NbZnAgO4 in I-4 / AM05 / calculated smallest direct gap: 2.662 eV
In3NaP2Te2 in P-4m2 / HSE06 / calculated smallest direct gap: 1.361 eV
Na2Ba2UO2S4 in P-1, +2.4% uniaxial strain along [001] / HSE06 / calculated smallest direct gap: 2.753 eV / hole mass (harmonic mean over directions): 1.635 m_e
In7Te10 in R32, at 6 GPa / evGW0@PBEsol / calculated smallest direct gap: 1.519 eV
Cd2CaP2 in P-3m1, -2% (0001) biaxial strain / PBE0@PBE / calculated smallest direct gap: 2.339 eV; vs measured: unstrained Cd2CaP2 (P-3m1): band gap 1.58 eV (powder, photoluminescence)
CSi5 in C222, +4.5% biaxial strain in the (010) plane, other dimensions held / HSE06 / calculated smallest direct gap: 0.629 eV
SnH2F2 in C2/c / DD-r2SCANH / calculated smallest direct gap: 8.558 eV
Ga5N3O3 in Pmm2, on the lattice of Al5N3O3 / HSE06 / calculated smallest direct gap: 3.544 eV
KSbI4 in C2/m / GW (G0W0 from HSE06) / calculated smallest direct gap: 2.985 eV
bromellite (BeO), uniaxially strained by -3.6% along [1-100] / WC / calculated smallest direct gap: 7.617 eV; vs measured: unstrained BeO (wurtzite, P63mc): band gap 10.6 eV
TlAuBr4 in C2/m / LDA (VWN) / calculated smallest direct gap: 0.786 eV
rhombohedral perovskite NbKO3, -1.5% (11-20) biaxial strain / HSE06 / calculated smallest direct gap: 4.595 eV / energy relative to the unstrained cell: 4.542 meV/atom / mean in-plane stress, positive in tension: -3.712 GPa